DFT results

NbNa$_3$O$_8$ [I$\bar{4}$2m]
functional: HSE06@PBE
calculated bandgap energy: 5.07 eV

InGaP2 [P3m1], on the lattice of InGaAs2
functional: r²SCAN+rVV10
calculated bandgap energy: 0.49 eV
expt.: unstrained InGaP2 (alloy, F-43m): band gap = 1.9 eV (295 K)

NaInH4 [R-3m]
functional: DFT (PBE)
calculated bandgap energy: 0.00 eV

Ba$_2$Na$_2$H$_3$F$_3$ [P$\bar{4}$m2], pressure: 3 GPa
functional: HSE06@PBE
calculated bandgap energy: 4.68 eV